{"compound": "As1 Cd2 Cl1", "space_group": "R3m", "method": "PBE+D3(BJ)", "mean atomic volume [Å³/atom]": 29}
{"compound": "As1 Ga1 In2 P2", "space_group": "Imm2", "method": "PET-MAD-S 1.6+D3(BJ) (machine-learned potential)", "mean atomic volume [Å³/atom]": 24}
{"compound": "As1 Ga1 In1 N1", "space_group": "R3m", "method": "SevenNet-l3i5 (machine-learned potential)", "mean atomic volume [Å³/atom]": 20}
{"compound": "Cd2 S3 Se2 Zn3", "space_group": "R3m", "system": "uniaxial [0001] strain of +3%", "method": "Stillinger-Weber (force field)", "mean atomic volume [Å³/atom]": 23}
{"compound": "Lu2ScAlO6", "space_group": "I4/m", "system": "at 6 GPa", "method": "PBEsol", "mean atomic volume [Å³/atom]": 11}
{"compound": "Cd3 Se4 Zn1", "space_group": "Cm", "system": "+1% equibiaxial strain in (010)", "method": "Stillinger-Weber (force field)", "mean atomic volume [Å³/atom]": 27}
{"compound": "molybdenum sulfide selenide", "space_group": "P-3m1", "system": "-0.8% equibiaxial strain in (0001)", "method": "GFN1-xTB (tight binding)", "remark": "doubtful: it relaxed to a cell whose proportions differ from the given one's by over 8%", "mean atomic volume [Å³/atom]": 19}
{"compound": "LiAuH2O2", "space_group": "Pm", "method": "PBEsol", "mean atomic volume [Å³/atom]": 10}
{"compound": "quicklime", "system": "P = 12 GPa", "method": "r2SCAN", "mean atomic volume [Å³/atom]": 13, "experimental value": "CaO (Fm-3m) at ambient pressure: volume = 13.95 Å³/atom (298 K, diffraction)"}
{"compound": "Al6 C10 Hf3 Zr3", "space_group": "P-3m1", "method": "PET-OMAD-S (machine-learned potential)", "mean atomic volume [Å³/atom]": 12}
{"compound": "GeBi2Sb2Te7", "space_group": "P-3m1", "system": "-1.5% uniaxial strain along [11-20]", "method": "rev-vdW-DF2", "mean atomic volume [Å³/atom]": 32}
{"compound": "Ni2GeSi", "space_group": "Pmc21", "system": "-2.4% biaxial strain in the (001) plane", "method": "MACE-MPA-0 (machine-learned potential)", "mean atomic volume [Å³/atom]": 13}
{"compound": "Ge7 Sn1", "space_group": "P3m1", "method": "PET-OMat-S (machine-learned potential)", "mean atomic volume [Å³/atom]": 26}
{"compound": "C2 Si1 W1", "space_group": "Pm", "method": "PBE", "mean atomic volume [Å³/atom]": 12}
{"compound": "MgZnO2", "space_group": "Pmm2", "method": "rigid-ion Morse (force field)", "mean atomic volume [Å³/atom]": 12}
{"compound": "rock-salt MgS", "space_group": "Fm-3m", "system": "at 10 GPa", "method": "PBEsol", "mean atomic volume [Å³/atom]": 16, "experimental value": "MgS (Fm-3m) at ambient pressure: volume = 17.61 Å³/atom (diffraction)"}
{"compound": "Al1 B3 Ga2 N6", "space_group": "R3", "system": "P = 3 GPa", "method": "rev-vdW-DF2", "mean atomic volume [Å³/atom]": 11}
{"compound": "HfN", "space_group": "P63mc", "method": "LDA", "mean atomic volume [Å³/atom]": 14, "experimental value": "HfN (Fm-3m): volume = 11.53 Å³/atom (diffraction)"}
{"compound": "In2 Se1 Te1", "space_group": "R3m", "method": "LDA", "mean atomic volume [Å³/atom]": 30}
{"compound": "Mo2 O3 Se3", "space_group": "Cmm2", "system": "P = 4 GPa", "method": "r2SCAN", "mean atomic volume [Å³/atom]": 21}
{"compound": "sodium lutetium sulfide", "space_group": "R-3m", "method": "r2SCAN", "mean atomic volume [Å³/atom]": 22, "experimental value": "volume = 21.49 Å³/atom (293 K, diffraction)"}
{"compound": "tin dioxide", "space_group": "P3_221", "method": "revPBE", "mean atomic volume [Å³/atom]": 20, "experimental value": "SnO2 (P42/mnm): volume = 11.92 Å³/atom (diffraction)"}
{"compound": "Ga1 In1 N1 Sb1", "space_group": "Pmm2", "method": "PBE+D3(BJ)", "mean atomic volume [Å³/atom]": 21}
{"compound": "Al1 C1 Ti3", "space_group": "Pm-3m", "method": "r2SCAN", "mean atomic volume [Å³/atom]": 15}